Experiment gives Pb (P63/mmc) a = 3.48, c = 5.59 Å (diffraction). Experiment gives Pb (Fm-3m) a density of 11340 kg/m³ (sheet).
Task: estimate the PBEsol result for hcp lead in No. 194.
Answer: mass density 11.49 g/cm^3, average nearest-neighbor distance ⟨dNN⟩ 3.442 angstrom, a 3.442 angstrom, lattice parameter c 5.837 angstrom and shortest distance between lead and a neighbouring atom 3.442 angstrom

Experiment gives unstrained GaAs (F-43m) a density of 5.34 g/cm³ (single crystal).
Q: What does PBEsol give for zinc blende gallium arsenide (-2.4% uniaxial strain along [110])?
A: The mass density is 5.283 g/cm^3, the average nearest-neighbor distance ⟨dNN⟩ is 2.446 angstrom, the minimum distance from As to its nearest neighbors is 2.446 angstrom, the maximum first-shell bond length around arsenic is 2.462 angstrom and the mean transverse strain ε_trans is 0.577 %.

Task: estimate the PBEsol result for cubic Ca3SbCl3 in No. 221.
Answer: mass density 2.833 g/cm^3, average nearest-neighbor distance ⟨dNN⟩ 2.944 angstrom, a 5.889 angstrom and average nearest-neighbor distance at the 6-coordinate Sb site 2.944 angstrom

Task: estimate the PBEsol result for Hf2WCN2 in P3m1.
Answer: mass density 14.31 g/cm^3, average nearest-neighbor distance ⟨dNN⟩ 2.216 angstrom, a 2.997 angstrom, lattice parameter c 8.663 angstrom and average nearest-neighbor distance at the 6-coordinate Hf site 2.291 angstrom

Task: estimate the PBEsol result for tetragonal ordered ZnSe0.5Te0.5 in No. 115.
Answer: mass density 5.575 g/cm^3, average nearest-neighbor distance ⟨dNN⟩ 2.507 angstrom, a 4.149 angstrom, lattice parameter c 5.836 angstrom and average nearest-neighbor distance at the 4-coordinate Zn site 2.538 angstrom

Task: estimate the PBEsol result for half-Heusler titanium cobalt antimonide (+2.4% biaxial strain in the (001) plane).
Answer: mass density 7.460 g/cm^3, average nearest-neighbor distance ⟨dNN⟩ 2.548 angstrom, minimum distance from Co to its nearest neighbors 2.548 angstrom, maximum first-shell bond length around cobalt 2.548 angstrom and out-of-plane strain ε⊥ for the (001) orientation -1.428 %

In experiments on unstrained GaP (cubic -43m, F-43m), the density is 4130 kg/m³, or 4.13 g/cm³.
Q: What does PBEsol give for zinc blende gallium phosphide (-1.5% biaxial strain in the (001) plane)?
A: The mass density is 4.237 g/cm^3, the average nearest-neighbor distance ⟨dNN⟩ is 2.341 angstrom, the minimum distance from Ga to its nearest neighbors is 2.341 angstrom, the maximum first-shell bond length around gallium is 2.341 angstrom and the out-of-plane strain ε⊥ for the (001) orientation is 1.327 %.

When Nb (Im-3m) is measured, the density is 8.58 g/cm³ (bcc) and a = 3.3 Å (293 K, X-ray diffraction).
Task: estimate the PBEsol result for body-centered cubic niobium.
Answer: mass density 8.808 g/cm^3, average nearest-neighbor distance ⟨dNN⟩ 2.834 angstrom, a 3.272 angstrom and average nearest-neighbor distance at the 8-coordinate Nb site 2.834 angstrom

Q: What does PBEsol give for cubic ordered Zn0.25Hg0.75Te in No. 215?
A: The mass density is 7.449 g/cm^3, the average nearest-neighbor distance ⟨dNN⟩ is 2.713 angstrom, the a is 6.403 angstrom, the average distance from Zn to its 4 nearest neighbors is 2.651 angstrom and the average distance from Hg to its 4 nearest neighbors is 2.815 angstrom.

Experiment gives unstrained SrSe (Fm-3m) a density of 4.54 g/cm³.
Task: estimate the PBEsol result for rock-salt SrSe in Fm-3m (-1.5% biaxial strain in the (001) plane).
Answer: mass density 4.756 g/cm^3, average nearest-neighbor distance ⟨dNN⟩ 3.055 angstrom, minimum distance from Sr to its nearest neighbors 3.055 angstrom, maximum first-shell bond length around strontium 3.115 angstrom and out-of-plane strain ε⊥ for the (001) orientation 0.419 %

Task: estimate the PBEsol result for cubic Laves phase SrIr2 (+1.5% biaxial strain in the (001) plane).
Answer: mass density 13.88 g/cm^3, average nearest-neighbor distance ⟨dNN⟩ 2.844 angstrom, minimum distance from Ir to its nearest neighbors 2.699 angstrom, maximum first-shell bond length around iridium 2.742 angstrom and out-of-plane strain ε⊥ for the (001) orientation -1.643 %

In experiments on MgNiSb (F-43m), a = 6.04 Å.
Task: estimate the PBEsol result for half-Heusler MgNiSb in No. 216.
Answer: mass density 6.264 g/cm^3, average nearest-neighbor distance ⟨dNN⟩ 2.603 angstrom, a 6.010 angstrom and average nearest-neighbor distance at the 8-coordinate Ni site 2.603 angstrom